Crystal & Space group & System & Method & Remark & Volume [Å³/atom] & expt. \\
\hline
As & Im-3m & - & GGA-PBEsol & - & 18 & As (R-3m): volume 21.33 Å³/atom (78 K, diffraction) \\
NbSbO5 & Cc & -0.8% biaxial strain parallel to (001) & MACE-MPA-0 (machine-learned potential) & - & 12 & - \\
HgCd2S3 & I-4m2 & - & GGA-PBEsol & - & 25 & - \\
thiospinel Cr4FeCuS8 & - & - & GGA-PBE & not the ground state & 17 & volume 17.36 Å³/atom (diffraction) \\
NiCoPd2Ge2 & P-6m2 & - & PET-OMat-S (machine-learned potential) & - & 13 & - \\
AlSc2N3 & C2/c & +1% biaxial strain parallel to (100) & PET-MAD-S 1.6 (machine-learned potential) & - & 11 & - \\
Cu10LaSr & P6/mmm & - & GGA-PBE & - & 16 & - \\
Al4TiLa & P6/mmm & under uniaxial strain of +1.5% in the [11-20] direction & GGA-PBEsol & - & 20 & - \\
hexagonal diamond Si & P63/mmc & -1.5% biaxial strain in the (0001) plane & r²SCAN & - & 20 & unstrained Si (Fd-3m): volume 20.02 Å³/atom (298 K, diffraction) \\
WRu & R-3m & - & PET-MAD-S 1.6 (machine-learned potential) & - & 15 & - \\
E-phase NiTiSi & - & -1.5% biaxial strain parallel to (010) & GGA-PBEsol & - & 13 & unstrained NiTiSi (Pnma): volume 13.19 Å³/atom (diffraction) \\
SnPbTe2 & R-3m & - & AM05 & - & 32 & - \\
orthorhombic ZnGeN2 & Pna21 & +3% biaxial strain in the (001) plane & PET-OMAD-S (machine-learned potential) & - & 12 & unstrained ZnGeN2 (Pna21): volume 11.40 Å³/atom (diffraction) \\
rock-salt PbTe & - & under uniaxial strain of +1.2% in the [001] direction & MACE-MPA-0 (machine-learned potential) & - & 36 & unstrained PbTe (Fm-3m): volume 33.90 Å³/atom (diffraction) \\
ordered In0.5Ga0.25Al0.25P & P-4m2 & - & GFN1-xTB (tight binding) & - & 24 & - \\
B2 AuY & - & - & PET-MAD-S 1.6 (machine-learned potential) & - & 23 & volume 22.54 Å³/atom (diffraction) \\
Zr3TaC4 & P-6m2 & - & MACE-MPA-0 (machine-learned potential) & - & 15 & - \\
Ag2PdP2O7 & C2/c & +2% biaxial strain in the (010) plane & PET-OMat-S (machine-learned potential) & - & 15 & unstrained Ag2PdP2O7 (C2/c): volume 13.71 Å³/atom (293 K, diffraction) \\
ZrGeO4 & P21/m & - & SevenNet-l3i5 (machine-learned potential) & - & 12 & ZrGeO4 (I41/a): volume 10.41 Å³/atom (diffraction) \\
ZrHfSnSrO6 & R3m & -1% biaxial strain parallel to (0001) & GGA-PBE & - & 14 & - \\
Au2Ba & P6/mmm & - & GGA-PBEsol & - & 27 & volume 27.44 Å³/atom (diffraction) \\
Bi4Sb2Te9 & C2/m & under uniaxial strain of -4.5% in the [010] direction & PBE+D3(BJ) & - & 32 & - \\
Sn4Cu3Au4Pd & C2/m & under uniaxial strain of -1.6% in the [010] direction & GGA-PBE & - & 19 & - \\
Bi4Sb & I4/mmm & - & GGA-PBE & - & 31 & - \\
rock-salt MgS & Fm-3m & - & r²SCAN & - & 18 & volume 17.61 Å³/atom (diffraction) \\
ordered SnS0.5Se0.5 & Pmc21 & - & rVV10 & - & 28 & - \\
hcp In & P63/mmc & initially HCP & LDA & - & 25 & In (I4/mmm): volume 25.49 Å³/atom (diffraction) \\
Pb3F5I & Cmc21 & pressurized to 4.5 GPa & GGA-PBEsol & - & 18 & - \\
ilmenite NaSbO3 & - & - & GGA-PBE & - & 14 & volume 12.92 Å³/atom (diffraction) \\
ordered HgSe0.75Te0.25 & Pmm2 & - & Stillinger-Weber (force field) & - & 29 & - \\
InGa2AlO6 & R3 & +1% biaxial strain in the (0001) plane & GGA-PBE & - & 11 & - \\
Na6CTe & P-6m2 & - & GGA-PBEsol & - & 25 & - \\